Calculated properties

| Formula | Space group | System | Functional | Result | observed |
|---|---|---|---|---|---|
| KBa₂GdO₄ | I4̄2m | - | r²SCAN | formation enthalpy -2.5 eV atom⁻¹ | - |
| CaCd₂As₂ | P3̄m1 | (112̄0) slab | r²SCAN | VBM depth below vacuum (semi-local functional) 4.26 eV; CBM depth below vacuum (semi-local functional) 3.39 eV | - |
| BeTi2N3 | R3m | - | r²SCAN+rVV10 | ρ 4.50 g/cm³; cohesive energy (E_coh) 6.33 eV atom⁻¹; density of states at the Fermi level 0.24 per eV per atom | - |
| Li₃SrMnN₃ | R3̄ | - | r²SCAN | volume per atom 12 Å3/atom | volume 11.82 Å³/atom (diffraction) |